Calculated properties

compound, symmetry, case, functional, atomic volume [A^3/atom], measured
CoB, Pnma, (001)-plane biaxial strain: +1.6%, MACE-MPA-0 (machine-learned potential), 7.9, unstrained CoB (Pnma): volume 7.86 Å³/atom (diffraction)